intermetallic SrMg$_{6}$Ag$_{2}$ [No. 123], $\mathrm{K_{Sr}}$, 1 out of 4 by LDA (remark: doubtful: it includes the strain energy of another functional's geometry) → ΔE$_{sub}$ 1.39 eV
intermetallic Ti$_{4}$FeCoIn$_{2}$ [No. 2] by PBEsol → E$_{f}$ -0.30 eV per atom
Al$_{2}$SiSe [No. 122] by r2SCAN → calculated largest gap near E$_{F}$ 1.462 eV, calculated HOMO-LUMO energy gap ΔE$_{HL}$ 1.462 eV
Mn3CrPt12 [Im-3m] by LDA → E$_{f}$ -0.22 eV per atom
Rb$_{3}$K$_{3}$Pd$_{3}$SiC$_{5}$ [No. 143], long dopant–dopant distance by HSE06 → calculated largest gap near E$_{F}$ 1.597 eV, calculated HOMO-LUMO energy gap ΔE$_{HL}$ 1.597 eV, pair interaction energy E$_{int}$ (negative values indicate attraction) -0.502 eV
intermetallic Hf$_{2}$CrIn (110) surface [No. 123], d$_{slab}$ = 11.5 Å by HSE06 → calculated band gap 0.00 eV
intermetallic Mg$_{3}$Hf$_{3}$Zr (0001) surface [No. 176], d$_{slab}$ = 7.4 Å by PBEsol → surface energy σ 1.38 J/m2
intermetallic YZr$_{2}$Cu$_{9}$ [No. 166], $\mathrm{Zr_{Cu}}^{0}$ (site 1 of 3), relative to the pure elements, supercell of 36 atoms by r2SCAN → formation enthalpy 1.02 eV
hafnium vanadium telluride (Hf$_{3}$VTe$_{8}$) [No. 166], isolated sheet, 1-layer slab by r²SCAN+D3(BJ) (remark: doubtful) → energy of cleavage 0.17 J/m2
HfZr2TiTe8 [P2/m], Sb substituting for Te (next to 1 Ti and 2 Zr), 1 in 16 by optB88-vdW → density of states N(E) averaged over approximately E$_{F}$ ± 0.4 eV 0.361 states/eV per atom
cesium fluoride (CsF$_{2}$) [No. 139] by HSE12s+SOC → density of states N(E) averaged over approximately E$_{F}$ ± 0.4 eV 0.395 states/eV per atom
intermetallic CoNi$_{2}$ (010) surface [No. 15], d$_{slab}$ = 11.0 Å by r2SCAN → surface energy σ 2.65 J/m2
Ta$_{2}$Ga$_{2}$O$_{2}$BrCl$_{7}$ [No. 1] by r²SCAN+rVV10 (remark: doubtful) → effective mass of electrons 1.07 m₀
intermetallic Hf$_{2}$Pt [No. 227], $\mathrm{Ti_{Hf}}$ (14-fold site), 1 out of 16 by HSE06 (remark: doubtful: it includes the strain energy of another functional's geometry) → ΔE$_{sub}$ 0.29 eV
LuCuO2 [R-3m] by HSE06 → calculated largest gap near E$_{F}$ 3.918 eV, calculated HOMO-LUMO energy gap ΔE$_{HL}$ 3.918 eV
actinium oxychloride (AcOCl) [No. 129] by PBEsol → atomic volume 20.8 Å3/atom [experiment: volume = 21.31 Å³/atom (diffraction)]
Ni6Ga8Al [R-3] by MACE-MPA-0 (machine-learned potential) (remark: without LO-TO splitting) → highest optical phonon frequency at Γ 330 cm⁻¹
LaRhGa4Ge2 [P4/mmm] by PET-OMat-S (machine-learned potential) → Hill shear modulus 31.65 GPa, modulus of elasticity (Hill average) 83.63 GPa, C$_{11}$ 113.1 GPa, C$_{12}$ 57.55 GPa, C$_{13}$ 63.91 GPa, C$_{33}$ 104.4 GPa
tungsten titanium carbide (WTiC$_{2}$) [No. 25], $\mathrm{V_{C}}^{0}$ (next to 4 Ti and 2 W), supercell of 32 atoms by BEEF-vdW → density of states N(E) averaged over approximately E$_{F}$ ± 0.4 eV 0.735 states/eV per atom
intermetallic Mg$_{5}$IrPd$_{4}$ (101) surface [No. 123], d$_{slab}$ = 9.3 Å by r2SCAN → density of states N(E) averaged over approximately E$_{F}$ ± 0.2 eV 0.377 states/eV per atom
Zr3Se4, (001) film, about 12 Å thick by BEEF-vdW → work function φ 4.94 eV
AgLiCdSiSeS$_{3}$ [No. 1] by GW (G0W0 from r²SCAN) → median optical transition energy 7.355 eV
Sc$_{2}$ZrTaNi$_{8}$Ga$_{4}$ [No. 44] by PBEsol → E$_{f}$ -0.56 eV per atom
calcium yttrium selenide (CaY$_{2}$Se$_{4}$) [No. 10], $\mathrm{I_{Se}}$ (5-fold site), 1 out of 16 by HSE06 → calculated largest gap near E$_{F}$ 1.983 eV, calculated HOMO-LUMO energy gap ΔE$_{HL}$ 0.000 eV
InTiF5 [Imm2] by PBEsol → B$_{0}$ 30 GPa
intermetallic Hf$_{2}$Zn$_{3}$ (001) surface [No. 63], d$_{slab}$ = 6.3 Å by r2SCAN → average nearest-neighbour interatomic distance 2.638 Å, z$_{max}$ − z$_{min}$ of the slab's atomic positions 4.443 Å, closest atom–atom distance 2.491 Å
actinium oxybromide (AcOBr) [No. 129], (101) surface, d$_{slab}$ = 11.1 Å by HSE06 → IP 4.99 eV
hafnium tin telluride (Hf$_{3}$SnTe$_{4}$) [No. 107] by rVV10 → atomic volume 27.4 Å3/atom
BaIrNiAs2 [I-4m2] by r²SCAN-L (remark: doubtful: it includes the strain energy of another functional's geometry) → E$_{f}$ -0.66 eV per atom
intermetallic Pt$_{2}$CuGa (100) surface [No. 139], d$_{slab}$ = 4.0 Å by PBEsol → work function φ 5.11 eV
Li2BaSiTe4 [I-42m], (100) surface, 15.0 Å film by SOGGA (remark: doubtful: it includes the strain energy of another functional's geometry) → surface energy σ 0.35 J/m2
calcium copper oxide (CaCuO$_{2}$) [No. 123], $\mathrm{Li_{i}}^{0}$, relative to the pure elements, supercell of 32 atoms by r2SCAN → formation enthalpy 0.26 eV